Computed values

With optB88-vdW, we obtain for WTaSe4 in No. 187 (remark: doubtful: it includes the strain energy of another functional's geometry) a ΔEf of -0.67 eV/atom. Calculations on patronite VS4 with HSE06 yield a calculated bandgap energy of 1.55 eV. In experiments on it, the band gap is 1.0 eV (approximate). Calculations on a two-dimensional structure of IrCoCl6 with HSE03 yield a calculated bandgap energy of 2.21 eV. With r²SCAN, we obtain for AlGaInP3 in No. 8 a mh* (harmonic average over directions) of 0.275 m0, a polycrystalline shear modulus in the Voigt-Reuss-Hill approximation of 46.55 GPa, a Hill-averaged Young's modulus of 117.3 GPa, a Poisson's ratio from the Hill-averaged bulk and shear moduli of 0.260 and a theoretical Vickers hardness (Hv, empirical model) of 7.029 GPa. With PBE, we obtain for Ga2AlP3O12 in No. 5 ([010] axis strained uniaxially by +2%) an atomic volume of 13.8 Å³/atom. With r²SCAN, we obtain for Sr3MnTa2O9 in P-3m1 a net spin moment of 0.33 μB per atom. Calculations on MoCr2O9 in No. 65 with LDA yield a D(E) averaged from about 0.4 eV below to about 0.4 eV above EF of 0.346 states/eV per atom and a highest spin moment of any atom of 0.000 Bohr magnetons. Calculations on a two-dimensional structure of ZrTe2 (with the lattice vectors of TiTe2) with r²SCAN yield a vacuum work function of 4.83 eV. Calculations on TlCsIBr in No. 123 with PET-MAD-S 1.6 (machine-learned potential) yield a minimum optical phonon frequency ω_min at the Γ point (imaginary modes negative) of -41.76 cm-1. With PBE, we obtain for Mg2ZnSTe2 in P3m1 a C13 of 26.86 GPa, a C33 of 79.87 GPa, a C44 of 11.60 GPa, a Poisson's ratio from the Hill-averaged bulk and shear moduli of 0.348, a longitudinal sound velocity vl (polycrystalline) of 3.874 km s⁻¹ and a polycrystalline transverse sound velocity of 1.868 km s⁻¹. Calculations on MnNbBaSb2 in No. 119 (with the lattice vectors of BaNbMnAs2) with PBE yield a net spin moment of 0.40 μB per atom. Calculations on W2V2S5Te3 in Cm (-1.2% biaxial strain in the (100) plane) with rev-vdW-DF2 (remark: doubtful) yield a D(E) averaged from about 0.4 eV below to about 0.4 eV above EF of 0.474 states/eV per atom. Calculations on ZnFe3Rb4F12 in No. 166 with PBE+U yield an atomic volume of 16.1 Å³/atom. Calculations on Mn3CoPdNi in P4mm with PBE yield a net spin moment of 2.27 μB per atom. With PBEsol, we obtain for Cu3Ag3Sn2 in Pmm2 an a-axis lattice constant of 4.474 Å, a lattice parameter b of 5.809 Å, a lattice parameter c of 4.968 Å, a density ρ of 9.667 g/cm^3, an avg. NN distance rNN of 2.749 Å and a smallest first-neighbour distance of silver of 2.750 Å. Calculations on C40 CrSi2 in No. 180 (+3% uniaxial deformation along [0001], cell otherwise fixed) with HSE06 yield a calculated smallest direct gap of 1.649 eV. In experiments on unstrained CrSi2 (P6222), the smallest direct gap is 0.67 eV (optical absorption). With PBEsol, we obtain for Tl2CdGeTe4 in I-42m (-1% uniaxial strain along [001]) (remark: without LO-TO splitting) a top zone-centre optical mode of 213 cm-1. Calculations on hexagonal diamond Si in No. 194 with PBEsol yield a minimum optical phonon frequency ω_min at the Γ point (imaginary modes negative) of 93.88 cm-1. With PBEsol, we obtain for GeSiO4 in I41/amd (on the lattice of HfSiO4) an avg. NN distance rNN of 1.736 Å and an average distance from the Ge site to its 8 nearest neighbors of 2.153 Å. With PBE, we obtain for WGePt in No. 107 a ΔEf of 0.28 eV/atom. Calculations on SnSi2O6 in No. 21 (at 2.5 GPa) with SCAN yield a calculated bandgap energy of 3.99 eV. Calculations on YInN2 in P21/m (+3% biaxial strain in the (010) plane) with PBEsol yield an atomic volume of 14.0 Å³/atom. Calculations on Cd5SeTe4 in I-4 (+4.5% uniaxial strain along [110], other dimensions held) with LDA yield a calculated smallest direct gap of 0.305 eV. As measured, unstrained Cd5SeTe4 (alloy, F-43m) has a band gap of 1.43 eV (photoluminescence). With Tersoff (force field), we obtain for wurtzite SiGe in No. 186 ([11-20] axis strained uniaxially by +1.2%) a minimum optical phonon frequency ω_min at the Γ point (imaginary modes negative) of 124.5 cm-1. Calculations on AgYSi in No. 189 with PET-OMat-S (machine-learned potential) yield a ΔEf of -0.61 eV/atom. Calculations on AgBiO2 in C2/c with HSE06 yield a calculated bandgap energy of 2.30 eV. Calculations on WO3 in Pm-3m with PET-OMAD-S (machine-learned potential) yield a polycrystalline shear modulus in the Voigt-Reuss-Hill approximation of 125.0 GPa, a Hill-averaged Young's modulus of 318.3 GPa and an energy relative to the P4/nmm phase of 16.83 meV atom⁻¹. With PBE, we obtain for Al3InP2As2 in No. 25 (+3% biaxial (010) strain at constant perpendicular cell length) an effective mass of electrons of 0.12 m0. With r²SCAN, we obtain for TiZrPb2O6 in No. 225 (remark: doubtful) an effective mass of electrons of 0.78 m0. Calculations on Ta2GaScO8 in No. 44 (at 2.5 GPa) with PBE yield a calculated smallest direct gap of 2.417 eV. With SevenNet-0+D3(BJ) (machine-learned potential), we obtain for NbScAs2 in No. 187 (at 2.5 GPa) an atomic volume of 18.2 Å³/atom. With MACE-MPA-0 (machine-learned potential), we obtain for Ta3VSe10 in Cm (-1% biaxial strain in the (001) plane) (remark: doubtful: it relaxed to a cell whose proportions differ from the given one's by over 8%) a strain energy per atom of 0.799 meV atom⁻¹ and an average in-plane normal stress (+ tensile, − compressive) of -0.419 GPa.